| formula | space group | method | volume [Å³/atom] | expt. |
|---|---|---|---|---|
| monoclinic MgTi4N5 | #12 | r²SCAN+rVV10 | 9.5 | - |
| tetragonal LuAg16Ga7B8Se32 | #82 | hybrid DFT (HSE06) | 22.4 | - |
| HoTaN2 | P63/mmc | DFT (r2SCAN) | 11.9 | - |
| BaS3 | P-421m | hybrid DFT (HSE06) | 25.1 | BaS3 (P21212): volume = 24.16 Å³/atom (diffraction) |